r2SCAN meta-GGA run on rhombohedral lanthanum aluminate [No. 167], -1% uniaxial strain along [11-20] finished: unit-cell parameter a = 5.361 angstrom, length of lattice vector c = 13.14 angstrom, volumetric mass density = 6.559 g/cm3, mean nearest-neighbor separation = 2.024 angstrom, minimum distance from O to its nearest neighbors = 1.893 angstrom, longest O–neighbour distance in the first coordination sphere = 1.906 angstrom; vs lab value: unstrained LaAlO3 (R-3c): a = 5.386, c = 13.191 Å (diffraction); unstrained LaAlO3 (pseudocubic perovskite, R-3c): density = 6.51 g/cm³ (single crystal, 298 K)
SevenNet-0 (machine-learned potential) run on FeSi-type ruthenium monosilicide, +2.25% biaxial strain in the (001) plane, other dimensions held finished: strain energy = 16.05 meV atom⁻¹, average in-plane stress (tensile positive) = 4.472 GPa
r2SCAN meta-GGA run on Be2TeO [No. 8] finished: ΔHf = -1.41 eV/atom
HSE06+D3 run on yttrium oxyiodide [No. 59] finished: computed direct gap Eg,dir = 4.715 eV